crystal, space group, case, method, remark, result, expt.
Zr2V2WMo, "C2/m, no. 12", -, SevenNet-0 (machine-learned potential), without LO-TO splitting, highest-frequency Γ mode without LO–TO splitting 190 cm⁻¹, -
NaS, "Fm-3m, no. 225", -, DFT-PBEsol, -, atomic volume 22 Å³ per atom, NaS (R-3m): volume = 26.23 Å³/atom (diffraction)
PbBi2RuO6, "Pmm2, no. 25", at 12 GPa, DFT-r2SCAN, -, DOS within ~0.2 eV of E_F 0.266 states/eV per atom, -
Sb2SeTe2, "R3m, no. 160", -, MACE-MPA-0+D3(BJ) (machine-learned potential), -, formation energy per atom -0.2 eV atom⁻¹, -